crystal & space group & system & experiment & method & V/N [A^3/atom] \\
\hline
hexagonal Pd$_{2}$Ge & P-62m, no. 189 & biaxial ε$_{∥}$ = -2%, (0001) plane & - & PBEsol & 14.6 \\
CdO & F-43m & - & CdO (Fm-3m): volume 12.95 Å³/atom (diffraction) & optB88-vdW & 17.0 \\
Rb$_{2}$CaMgAs$_{2}$ & P-4m2, no. 115 & - & - & rVV10 & 31.6 \\
In$_{3}$BAsSb$_{3}$ & Pm, no. 6 & - & - & r²SCAN & 29.0 \\